AlMo5 (Cmmm), under biaxial strain of +1.5% in the (010) plane; HSE06; volume 15.5 Å³/atom
IrPdNi4Ge4Si2 (I4mm), +1.6% biaxial strain in the (100) plane; r²SCAN; volume 14.0 Å³/atom
NaSr2Ca2B3N6 (Fmmm); r²SCAN; volume 14.3 Å³/atom
SiS2 (P6322); HSE06; volume 28.0 Å³/atom; vs measured: SiS2 (I-42d): volume = 21.34 Å³/atom (diffraction)
C26H10N4Te4 (P-1); r²SCAN+D3(BJ); volume 13.5 Å³/atom
Sc4Cu3Pd (Cmmm); PBEsol; volume 16.7 Å³/atom
YNbNi2Sn2 (R3m); MACE-MPA-0 (machine-learned potential); volume 19.8 Å³/atom
C15 HfW2 (Fd-3m); PBEsol; volume 17.9 Å³/atom; vs measured: volume = 18.28 Å³/atom (diffraction)
Lu6Zn4CdSi (Cmmm); HSE06; volume 21.8 Å³/atom
HgGe2SnS4 (Cmmm); PET-MAD-S 1.6 (machine-learned potential); volume 21.4 Å³/atom
Pd4Cd3Al (I4/mmm); LDA; volume 15.5 Å³/atom
Y2AsSb (P3m1), P = 3 GPa; PBEsol; volume 25.6 Å³/atom
CoFe6Ni7 (P4/mmm); MEAM (force field); volume 11.4 Å³/atom
In2CuO4 (I4/mmm); PBEsol; volume 11.5 Å³/atom; vs measured: volume = 13.51 Å³/atom (diffraction)
KRhSe2 (R-3m), ε_[0001] = -1%, uniaxial; PBEsol; volume 22.2 Å³/atom
C8H7NTe2 (P21); rVV10; volume 13.0 Å³/atom
Pt3Ni4Cu (I4/mmm), at 15 GPa; HSE06 (remark: doubtful); volume 12.3 Å³/atom
double perovskite LiLa2TaO6; HSE06; volume 13.0 Å³/atom
Au2Al2SeS3 (C2); HSE06; volume 21.6 Å³/atom
Sn2SSe (Pmn21); rev-vdW-DF2; volume 25.9 Å³/atom
LaScAl2O6 (P4/mmm), P = 6 GPa; r²SCAN; volume 9.9 Å³/atom
Zr2HfS4Se2 (Cm); r²SCAN+D3(BJ); volume 23.5 Å³/atom
Pt3AgCu4 (Pmm2), ε_[010] = -1%, uniaxial; PET-MAD-S 1.6 (machine-learned potential); volume 13.8 Å³/atom
Ta2NbN3 (P-6), under biaxial strain of -0.75% in the (0001) plane; PBEsol; volume 11.1 Å³/atom